ordered Ge0.75Si0.25O2 (space group #10), (100) biaxial strain, ε = +1%
functional: rigid-ion Morse (force field)
mean atomic volume: 9 Å³ per atom

GaB5N4As2 (space group P3m1), at 4 GPa
functional: rev-vdW-DF2
mean atomic volume: 11 Å³ per atom

GeSi7 (space group C2/m), -1.5% biaxial strain in the (010) plane
functional: MACE-MPA-0 (machine-learned potential)
mean atomic volume: 20 Å³ per atom

PbHgTe2 (space group #166)
functional: PET-MAD-S 1.6 (machine-learned potential)
mean atomic volume: 32 Å³ per atom

TiCl4 (space group #13)
functional: PET-MAD-S 1.6+D3(BJ) (machine-learned potential)
mean atomic volume: 25 Å³ per atom
experiment: TiCl4 (P21/c): volume 29.62 Å³/atom (150 K, diffraction)

RuNiSi4 (space group #166)
functional: PBE
mean atomic volume: 14 Å³ per atom

SrTiO3 (space group P4mm)
functional: LAK
mean atomic volume: 12 Å³ per atom
experiment: SrTiO3 (Pm-3m): volume 11.85 Å³/atom (diffraction)

Li3Bi (space group #194)
functional: revPBE+D3(BJ)
mean atomic volume: 19 Å³ per atom

ordered InP0.5As0.5 (space group #115), +2% uniaxial deformation along [100]
functional: PBE+D3
mean atomic volume: 28 Å³ per atom

Sr2InTaO6 (space group Fm-3m)
functional: MACE-MPA-0 (machine-learned potential)
mean atomic volume: 14 Å³ per atom
experiment: volume 13.84 Å³/atom (diffraction)

IrCo3Si4 (space group R3), -3% biaxial strain in the (0001) plane
functional: GFN1-xTB (tight binding)
mean atomic volume: 12 Å³ per atom

CuAl2-type CrSb2, spin-restricted
functional: PBEsol
mean atomic volume: 19 Å³ per atom
experiment: CrSb2 (Pnnm): volume 22.59 Å³/atom (diffraction)

GePb5C5Sn (space group #8)
functional: PET-OMAD-S (machine-learned potential)
mean atomic volume: 20 Å³ per atom

TaVO5 (space group #107)
functional: PET-OMat-S+D3(BJ) (machine-learned potential)
mean atomic volume: 17 Å³ per atom
experiment: TaVO5 (Pnma): volume 16.19 Å³/atom (diffraction)

EuCu5InAl6 (space group #44)
functional: PBE+U
mean atomic volume: 16 Å³ per atom

CdHgSSe (space group #160), (0001) biaxial strain, ε = -1%
functional: revPBE
mean atomic volume: 28 Å³ per atom

Na2La2SbCl5 (space group #139), at 4 GPa
functional: SevenNet-l3i5+D3(BJ) (machine-learned potential)
mean atomic volume: 29 Å³ per atom

rock-salt NbC (space group #225)
functional: r2SCAN
mean atomic volume: 11 Å³ per atom
experiment: volume 11.16 Å³/atom (diffraction)

ZnSnS2 (space group #129), at 2 GPa
functional: r2SCAN+rVV10
remark: doubtful
mean atomic volume: 23 Å³ per atom

ordered Hf0.5Zr0.5O2 (space group #4)
functional: MACE-MPA-0 (machine-learned potential)
mean atomic volume: 12 Å³ per atom

AuCu2Sn (space group #38)
functional: PW91
mean atomic volume: 17 Å³ per atom

ScPb2TaO6 (space group Pmm2)
functional: PBEsol
mean atomic volume: 14 Å³ per atom

Y3Ti3Al2C2 (space group #99)
functional: PET-OMat-S (machine-learned potential)
mean atomic volume: 19 Å³ per atom

MnFePdNi5 (space group #38), (001) biaxial strain, ε = +3%
functional: PBE
mean atomic volume: 12 Å³ per atom

AuFeTe2 (space group #8), +1.5% uniaxial deformation along [100]
functional: PBEsol
mean atomic volume: 27 Å³ per atom

Si2CGe (space group #156), (0001) biaxial strain, ε = +0.5%
functional: PET-OMAD-S (machine-learned potential)
mean atomic volume: 15 Å³ per atom

K2TaNbS6 (space group #225)
functional: PBE
mean atomic volume: 23 Å³ per atom

rock-salt LaTe (space group Fm-3m)
functional: PET-OMat-S (machine-learned potential)
mean atomic volume: 34 Å³ per atom
experiment: volume 32.91 Å³/atom (diffraction)

TiV3Co4Si4 (space group #6), +0.8% uniaxial deformation along [100]
functional: PBEsol
mean atomic volume: 12 Å³ per atom

ScGa3O6 (space group #8)
functional: PBEsol
mean atomic volume: 11 Å³ per atom

ZrTaTi2Si4 (space group #65), (001) biaxial strain, ε = -2.25%
functional: PBEsol
mean atomic volume: 15 Å³ per atom

PdTe2 (space group #61)
functional: rVV10
mean atomic volume: 26 Å³ per atom
experiment: PdTe2 (P-3m1): volume 23.90 Å³/atom (113 K, diffraction)